[AM05] delafossite cuprous ferrite in R-3m (remark: the same as without the splitting, since it is a metal in AM05): highest phonon at Γ with LO-TO splitting = 673 cm⁻¹
[r²SCAN+rVV10] elpasolite cesium silver bismuth bromide: elastic constant C33 = 49.1 GPa, elastic constant C44 = 8.5 GPa, elastic constant C66 = 8.5 GPa; vs measured: C44 = 8.56 GPa (single crystal, inelastic X-ray scattering)
[G₀W₀@HSE06] orthorhombic perovskite samarium scandate, on the r2SCAN structure (remark: 4f levels left out): calculated least direct gap = 7.49 eV; vs measured: SmScO3 (Pnma): band gap = 5.55 eV (film, ellipsometry)
[HSEsol] rutile manganese(II) fluoride: electronic permittivity = 2.33; vs measured: electronic permittivity = 2.25 (rutile, single crystal, along c, infrared reflectivity)